DFT results

According to DFT-PBEsol, KLiSe [P4/nmm] has a lattice constant a of 4.454 Å and a lattice constant c of 7.184 Å. Experiment gives KLiSe (P4/nmm) a = 4.517, c = 7.241 Å (diffraction). According to SevenNet-l3i5 (machine-learned potential), RuNiSi2 [P21] has a bulk modulus of 214 GPa. At the MS2 level, OsRuAl4 [C2/m] shows a computed band gap of 0.2 eV. According to PBE0@PBE, a sheet of Al2GaSe2S has an ionization energy of 6.8 eV. According to GLLB-SC, Si₅C₃Ge₂ [C2] has a computed smallest direct gap of 1.096 eV. According to PET-OMAD-S (machine-learned potential), rock-salt lead telluride(001) surface (19.3 Å slab) has a surface energy of 0.2 J/m². At the DFT-PBE level, a neutral As-on-Ga antisite (As_Ga) (site 1 of 3) in Ga₃AlAs₄ [P1] (pure-element reservoirs, 32-atom supercell) shows a formation energy of 1.9 eV. According to DFT-PBEsol, the (001) surface of RuO2 [P42/mnm] (6.2 Å film) has a work function of 4.6 eV. When RuO2 (P42/mnm) is measured, the work function is 4.9 eV. At the DFT-r2SCAN level, a neutral Cd-site vacancy (V_Cd) in CaCd₃ [Pm3̄m] (32 atoms per supercell) shows a mean outward shift of the defect site's first shell of neighbours of 0.077 Å and a largest shift of a host atom of 0.231 Å. According to DFT-PBE, an atomically thin sheet of 2H-molybdenum ditelluride [P6₃/mmc] (3 ML) has a hole mass (harmonic mean over directions) of 1.956 m_e. According to DFT-PBEsol, the (110) surface of cubic BAs [F-43m] (16.9 Å film) has an electron affinity of 4.9 eV. According to DFT-r2SCAN, Si₃C₂Ge(100) surface [I4̄m2] (8.2 Å slab) has a work function of 4.6 eV. According to DFT-PBE, a neutral Ga vacancy (site 1 of 4) in InGa2N3 [Cm] (24-atom cell, from the pure elements) (remark: doubtful: it includes the strain energy of another functional's geometry) has a formation energy of 7.0 eV. At the MACE-MPA-0 (machine-learned potential) level, CoAuGe₂ [Pmn2₁] shows a formation energy of 0.0 eV per atom. According to HSE06@PBE, Cd₁₀SeSTe₈ [Pm] has a computed band gap of 1.1 eV. At the DFT-PBEsol level, Ga₂Al₃P₄As [R3m] shows a bulk modulus of 83 GPa. According to MACE-MPA-0 (machine-learned potential), CoPdGeSi [P2₁] (remark: without LO-TO splitting) has a highest zone-center phonon of 384 cm⁻¹. According to r2SCANh+D4, a neutral S self-interstitial (Sᵢ) in Mg₂SSe [P4̄m2] (32 atoms per supercell) has a computed widest gap near the Fermi level of 3.685 eV and a computed gap between filled and empty levels of 3.685 eV. At the optB88-vdW level, Nb₂AsP(100) surface [Pmm2] (15.2 Å slab) (remark: doubtful: it includes the strain energy of another functional's geometry) shows a surface energy of 2.4 J/m². At the DFT-PBEsol level, SiGeCO₆ [P2] (remark: doubtful: the cell and its end members may not have kept one structure) shows an energy of mixing from Si2GeO6 and GeC2O6 in the C222 structure of -23.71 meV/atom. At the WC level, bcc iron(001) surface [Im3̄m] (14.2 Å slab) (remark: doubtful: it includes the strain energy of another functional's geometry) shows a surface energy of 3.0 J/m². Measurements on Fe (Im-3m) find a mean surface energy of 2.1 J/m² (generally measured just below the melting point). According to DFT (LDA), ZrVNi₄(100) surface [C2/m] (11.7 Å slab) has a work function of 4.9 eV. According to AM05, defect chalcopyrite CdAl2S4 [I-4] has a computed widest gap near the Fermi level of 2.955 eV and a computed gap between filled and empty levels of 2.955 eV. Measurements on it find a band gap of 3.82 eV (single crystal, 295 K, transmittance and reflectance). At the MACE-MPA-0+D3(BJ) (machine-learned potential) level, MgCdZn₂O₄ [Pm] shows a volume of 13 Å³ per atom. According to DFT-PBE, a (100)-oriented film of indium (In) (≈8 Å thick, In → Al substitution at the outermost In sites) has a work function of 4.2 eV. According to rev-vdW-DF2, Bi₂SeTe₂ [R3m] has a computed smallest direct gap of 0.374 eV. In the lab, Bi2SeTe2 (kawazulite, rhombohedral tetradymite-type, R-3m) shows a band gap of 0.3 eV (single crystal, 295 K, infrared reflectance with Kramers-Kronig analysis). According to DFT-PBEsol, a B dopant on a C site (B_C) in TiNbC₂ [R3̄m] (12.5% B substitution) has a density of states within about 0.4 eV of the Fermi level of 0.301 states/eV per atom. According to DFT-PBEsol, LiGeTaO5 [C2/c] has a lattice constant a of 7.607 Å, a lattice constant b of 8.122 Å and a lattice constant c of 7.505 Å. As measured, it has a = 7.589, b = 8.13, c = 7.509 Å (diffraction structure determination, on the paper's own axes). At the PBE+D3(BJ) level, a Ga dopant on a Sn site (Ga_Sn) in TiSnS₂Se₂ [P3m1] (1/4 substitution) shows a lattice constant a of 3.567 Å, a lattice constant c of 11.47 Å, a mean distance from the doped site to its 6 nearest neighbours of 2.475 Å and a change in volume per atom of -4.151 %. According to DFT-PBE, a neutral Si interstitial in beta-Si3N4 [P63/m] (28-atom cell, N-rich) has a formation energy of 8.9 eV. According to DFT-r2SCAN, a neutral Pt-on-Pd antisite in Fe6PtPd [P4/mmm] (32-atom cell) has a density of states within about 0.4 eV of the Fermi level of 0.833 states/eV per atom, a spin polarisation near the Fermi level of -71.25 %, a net spin moment of the cell of 72.64 μB and a largest spin moment on one atom of 3.031 μB. At the DFT (LDA) level, NbVO₄ [F222] shows a magnetic moment of 0.3 μB per atom.